{"formula": "trigonal NiAl2", "sg": "#164", "xc": "DFT-LDA", "atomic volume [Å3/atom]": 12.9}
{"formula": "hexagonal LuGaO3", "sg": "#194", "case": "ε_biax = +0.5% in the (0001) plane", "xc": "GGA-PBEsol", "E_strained − E_unstrained [meV per atom]": 0.337, "average in-plane normal stress (+ tensile, − compressive) [GPa]": 1.157}
{"formula": "trigonal SnGe7", "sg": "#156", "xc": "DFT-LDA", "atomic volume [Å3/atom]": 24.0}
{"formula": "hcp Ir", "sg": "#194", "case": "+2% (0001) biaxial strain, out-of-plane dimension fixed", "xc": "AM05+SOC", "density of electronic states g(E) within roughly 0.2 eV on either side of the Fermi level [states/eV per atom]": 1.294}
{"formula": "monoclinic Mn2SeTe", "sg": "#8", "case": "ε_biax = -2% in the (010) plane", "xc": "GGA-PBEsol", "magnetic moment [μB/atom]": 0.00}
{"formula": "tetragonal Fe2Co3Ni3", "sg": "#115", "case": "ε_biax = -2.4% in the (001) plane", "xc": "revPBE", "density of electronic states g(E) within roughly 0.2 eV on either side of the Fermi level [states/eV per atom]": 0.746, "spin polarisation near the Fermi level [%]": -58.79, "max. atomic spin moment ms [μB]": 2.845}
{"formula": "tetragonal ZnHgI4", "sg": "#115", "xc": "PBE+D3(BJ)", "hole eff. mass (directional harmonic avg.) [mₑ]": 0.567}
{"formula": "trigonal WSTe", "sg": "#156", "xc": "rVV10", "calculated density [g/cc]": 8.472, "average nearest-neighbor distance ⟨dNN⟩ [angstrom]": 2.590, "lattice constant a [angstrom]": 3.419, "unit cell dimension c [angstrom]": 26.60, "mean distance between the W site and its first-shell neighbors [angstrom]": 2.559}
{"formula": "hexagonal LaYN2", "sg": "#187", "case": "at 5 gigapascals", "xc": "GGA-PBEsol", "atomic volume [Å3/atom]": 18.2}
{"formula": "hexagonal YMn6Sn6", "sg": "#191", "case": "+2.4% [0001] uniaxial strain, lateral dimensions fixed", "xc": "SCAN", "density of electronic states g(E) within roughly 0.4 eV on either side of the Fermi level [states/eV per atom]": 0.707, "spin polarisation near the Fermi level [%]": -41.65, "max. atomic spin moment ms [μB]": 3.353, "expt.": "unstrained YMn6Sn6 (P6/mmm): ordered moment 2.26 μB (single crystal, for Mn, 3 K, saturation magnetization per Mn)"}
{"formula": "tetragonal BAl2Sb3", "sg": "#119", "xc": "GGA-PBEsol", "lowest optical-branch frequency at the BZ center (negative for an imaginary mode) [cm^-1]": 52.68}
{"formula": "rhombohedral Ba3Mg2HgB3O9F3", "sg": "#146", "xc": "SevenNet-0 (machine-learned potential)", "elastic tensor component C44 [GPa]": 16.55, "VRH Poisson's ratio": 0.377, "longitudinal wave speed cL in a polycrystal [km s⁻¹]": 4.454, "speed of sound (shear waves, polycrystal) [km s⁻¹]": 1.982, "Debye temperature from elastic wave velocities [K]": 271.9}